Calculated properties

Task: estimate the r2SCAN result for NaSbO3 (Fd-3m).
Answer: mean atomic volume 13.5 Å³ per atom
As measured, it has a volume of 13.27 Å³/atom (diffraction).

Q: What does HSE06 give for PbSbF9 (C2/c, #15)?
A: The theoretical lowest direct bandgap is 2.32 eV.

Task: estimate the r2SCAN result for rock-salt RbF (Fm-3m).
Answer: mean atomic volume 22.4 Å³ per atom
As measured, it has a volume of 22.43 Å³/atom (diffraction).

Q: What does r2SCAN give for a (001) slab of Ir2BaGe2 (I4/mmm, #139)?
A: The surface energy σ is 0.75 J m⁻².

Task: estimate the PBE result for anti-Th3P4-type Y4Sb3.
Answer: mean atomic volume 27.9 Å³ per atom
As measured, it has a volume of 26.47 Å³/atom (diffraction).

Task: estimate the r2SCAN result for PdKGe (P4/nmm, #129).
Answer: E_f -0.38 eV per atom

Q: What does r2SCAN+rVV10 give for a (110) slab of AlAcN2 (P4/nmm, #129)?
A: The surface energy σ is 1.40 J m⁻².

Q: What does NEVPT2 give for AlInTeO6 (P312, #149)?
A: The position of the Cr³⁺ ⁴T_2 absorption band is 1.47 eV and the Cr³⁺ ⁴T1(F) band energy is 2.34 eV.

Task: estimate the r2SCAN result for LaPt2Ge2 (P4/nmm).
Answer: mean atomic volume 19.5 Å³ per atom

Q: What does HSE06 give for CrLa2H6 (Fm-3m, #225)?
A: The theoretical E_g is 0.29 eV.

Q: What does r2SCAN give for a (01-12) slab of Th2BaAs3 (P-3m1, #164)?
A: The work function Φ is 2.91 eV.

Task: estimate the VASP (PBEsol with hybrid band edges) result for ZnTe, doped with 10^19.25 cm⁻³ As, grown at 1000 °C with anion share 0.22.
Answer: base-10 logarithm of the hole concentration per cm³ 19.23, log10 of the compensating charge density in cm⁻³ 17.94 and supersaturation (μ − μ_sat) -0.160 eV

Task: estimate the HSE06 result for Ge3O5F2 (Immm, #71).
Answer: theoretical E_g 4.11 eV

Q: What does the Hubbard-I limit (on PBEsol, with multiplets scaled as the lanthanides' are) give for NpOSe (P4/nmm, #129)?
A: The Hubbard-I f-ion valence is 4 and the energy to transfer an electron from the valence band to the f shell (Hubbard-I) is 0.7 eV.

Q: What does r2SCAN+rVV10 give for a (001) slab of CeNaNTe (P4/nmm, #129)?
A: The E_vac − E_VBM is 2.31 eV.

Q: What does our DFT code (PBE, 216 sites) give for NV⁻ in 3C-SiC with back C at (−1.1, −2, −2)% strain?
A: The D is 1117 MHz, the rhombic zero-field splitting is 225 MHz, the isotropic ¹³C HFCC at C1 is 55.3 MHz and the ¹³C dipolar hyperfine coupling b at C1 is 28.4 MHz.

Q: What does r2SCAN give for orthorhombic AlGdO3?
A: The total magnetic moment per atom is 0.00 μB/atom.

Q: What does r2SCAN give for SrTiF6 (R-3)?
A: The E_f is -3.93 eV per atom.

Task: estimate the DFT code (PBEsol) result for SiO2: α-quartz with 1 F, 2 Ge and 2 O added, and 2 Si removed, in charge state −1, structure f454bd.
Answer: total energy change from the initial state -2.79 eV

Task: estimate the r2SCAN result for TaBO4 (I41/amd).
Answer: mass per unit volume 8.00 g cm⁻³, decomposition energy ΔE_d (compound minus competing phases) -68 meV atom⁻¹ and cohesive energy 7.18 eV per atom
When it is measured, the density is 7.86 g/cm³ (behierite).

Q: What does r2SCAN give for Lu2CaO4 (Fd-3m, #227)?
A: The mean atomic volume is 15.0 Å³ per atom.
When Lu2CaO4 (Pnma) is measured, the volume is 13.29 Å³/atom (diffraction).

Task: estimate the effective-mass theory with HSE06 parameters and dopant level, in ionisation statistics result for +0.6%-strained GaAs with Hg impurities at a density of 1.5×10¹⁴ cm⁻³.
Answer: freeze-out temperature T_f 51.3 K

Q: What does r2SCAN give for CuNdO2 (P63/mmc, #194)?
A: The Wulff-shape surface energy Σγ_hkl A_hkl/ΣA_hkl is 0.89 J m⁻², the equilibrium crystal shape (ECS) flatness is 1, the degree of elongation of the equilibrium particle shape is 1.93 and the 5 nm particle formation energy is -2.310 eV per atom.

Task: estimate the r2SCAN result for NbGdCa2O6 (P21, #4).
Answer: theoretical lowest direct bandgap 4.35 eV

Task: estimate the r2SCAN+U result for LaBiNiO6 (P312).
Answer: total magnetic moment per atom 0.00 μB/atom

Task: estimate the DFT code (PBEsol) result for Si: the Si(001) surface with 1 Br, 1 P and 1 Si added, structure 8aa7e8.
Answer: total energy change from the initial state -1.07 eV

Task: estimate the HSE06 result for CaLi2O2 (P-3m1, #164).
Answer: theoretical E_g 6.38 eV

Task: estimate the optB86b-vdW result for GaTlF6 (Pmmm, #47).
Answer: E_f -2.21 eV per atom

Q: What does PET-MAD, harmonic, on a structure that the potential relaxed and DFT didn't give for benitoite-type TiBaGe3O9?
A: The lowest zone-center optical phonon frequency (MLIP, imaginary shown as negative) is 54 cm-1, the highest zone-centre mode wavenumber from an ML force field neglecting LO/TO splitting is 904 cm-1, the minimum phonon frequency over cell-doubling q-points with a machine-learned interatomic potential (negative values denote imaginary frequencies) is -35 cm-1, the frequency of the most unstable phonon mode with a machine-learned interatomic potential (negative, or 0 if all modes are stable) is -35 cm-1 and the highest phonon frequency from a machine-learned interatomic potential is 919 cm-1.

Task: estimate the r2SCAN result for SmCo2Ge2 (I4/mmm) (remark: 4f moments left out).
Answer: max. atomic moment 1.02 μB, saturation magnetization 0.00 T, abs(P(E_F)) 0.0 % and energy by which FM order is favored over the best competing order -48 meV per magnetic atom

Task: estimate the r2SCAN+rVV10 result for CaRaSbH (P4/nmm, #129).
Answer: theoretical E_g 0.84 eV

Q: What does r2SCAN give for CoNiSi (Pnma) (remark: the magnetic order is undecided)?
A: The total magnetic moment per atom is 0.00 μB/atom.